L11 PdPt (R-3m) by DFT (LDA) => lattice constant a 2.734 Å, lattice constant c 13.43 Å, density 17.28 g/cm³, mean distance to the nearest neighbour 2.734 Å
Na₂AlInSi₄O₁₂ (No. 5) by DFT-PBE => lattice constant a 9.807 Å, lattice constant b 8.943 Å, lattice constant c 5.390 Å, density 3.635 g/cm³, mean distance to the nearest neighbour 1.746 Å, β of the conventional cell 108.0 °
ZrSnTe₄ (No. 164) by r²SCAN+D3(BJ) => lattice constant a 4.051 Å, lattice constant c 13.45 Å, density 6.255 g/cm³, mean distance to the nearest neighbour 2.923 Å, shortest distance from Sn to its first shell of neighbours 2.930 Å, longest distance from Sn to its first shell of neighbours 2.930 Å
RuNiSnSi (No. 31), +0.8% equibiaxial strain in (100) by DFT-PBE => lattice constant a 3.644 Å, lattice constant b 6.326 Å, lattice constant c 5.569 Å, density 7.931 g/cm³, mean distance to the nearest neighbour 2.415 Å, shortest distance from Ru to its first shell of neighbours 2.358 Å
K₂TeOF₄ (No. 63), 1.5 GPa by DFT-r2SCAN => lattice constant a 6.174 Å, lattice constant b 12.99 Å, lattice constant c 6.550 Å, density 3.764 g/cm³, mean distance to the nearest neighbour 2.158 Å, shortest distance from Te to its first shell of neighbours 1.792 Å [experimental value: K2TeOF4 (Cmcm): a = 6.3, b = 13.989, c = 6.517 Å (diffraction, on the paper's own axes)]
Ta₃Si₃C₅ (No. 8) by DFT-PBEsol => lattice constant a 4.536 Å, lattice constant b 10.02 Å, lattice constant c 5.505 Å, density 9.890 g/cm³, mean distance to the nearest neighbour 1.930 Å, β of the conventional cell 112.7 °
Mg₅Cd₃S₈ (No. 16) by DFT-PBEsol => lattice constant a 5.694 Å, lattice constant b 5.726 Å, lattice constant c 11.45 Å, density 3.182 g/cm³, mean distance to the nearest neighbour 2.459 Å
Mn₃FePd₃Ni (No. 44), -1.5% [100] uniaxial strain by DFT-PBEsol (remark: not the ground state) => lattice constant a 3.866 Å, lattice constant b 3.920 Å, lattice constant c 14.14 Å, density 9.281 g/cm³, mean distance to the nearest neighbour 2.594 Å, shortest distance from Mn to its first shell of neighbours 2.565 Å
Mg₂GaAl₃O₈ (No. 12) by DFT-PBE => lattice constant a 10.00 Å, lattice constant b 5.757 Å, lattice constant c 5.842 Å, density 3.958 g/cm³, mean distance to the nearest neighbour 1.867 Å, β of the conventional cell 125.3 °
GeSi₃ (No. 156), -1.5% equibiaxial strain in (0001) by DFT-PBE => lattice constant a 3.844 Å, lattice constant c 6.478 Å, density 3.142 g/cm³, mean distance to the nearest neighbour 2.369 Å, shortest distance from Ge to its first shell of neighbours 2.383 Å, longest distance from Ge to its first shell of neighbours 2.435 Å
BaIn₄Si₃ (No. 123) by DFT-PBE => lattice constant a 4.767 Å, lattice constant c 9.296 Å, density 5.352 g/cm³, mean distance to the nearest neighbour 2.872 Å, shortest distance from Ba to its first shell of neighbours 3.573 Å, longest distance from Ba to its first shell of neighbours 3.784 Å
Mg₃CdZn₂O₆ (No. 156) by DFT-PBE => lattice constant a 3.343 Å, lattice constant c 16.11 Å, density 4.388 g/cm³, mean distance to the nearest neighbour 2.010 Å, shortest distance from Cd to its first shell of neighbours 2.163 Å, longest distance from Cd to its first shell of neighbours 2.264 Å
Mg₃Zn₂O₅ (No. 166) by DFT-PBE => lattice constant a 3.030 Å, lattice constant c 37.10 Å, density 4.791 g/cm³, mean distance to the nearest neighbour 2.134 Å, shortest distance from O to its first shell of neighbours 2.116 Å, longest distance from O to its first shell of neighbours 2.168 Å
InGa₂AlP₄ (No. 8) by DFT-PBE => lattice constant a 13.16 Å, lattice constant b 3.966 Å, lattice constant c 6.890 Å, density 3.797 g/cm³, mean distance to the nearest neighbour 2.399 Å, β of the conventional cell 99.95 °
Re₂WMoO₁₂ (No. 99), +0.8% equibiaxial strain in (001) by DFT-PBEsol => lattice constant a 5.358 Å, lattice constant c 7.545 Å, density 6.471 g/cm³, mean distance to the nearest neighbour 1.853 Å, shortest distance from W to its first shell of neighbours 1.849 Å, longest distance from W to its first shell of neighbours 1.951 Å
Pb₂TiSnO₆ (No. 107), -0.8% equibiaxial strain in (001) by DFT-r2SCAN => lattice constant a 5.631 Å, lattice constant c 8.173 Å, density 8.676 g/cm³, mean distance to the nearest neighbour 2.077 Å, shortest distance from O to its first shell of neighbours 1.883 Å, longest distance from O to its first shell of neighbours 2.098 Å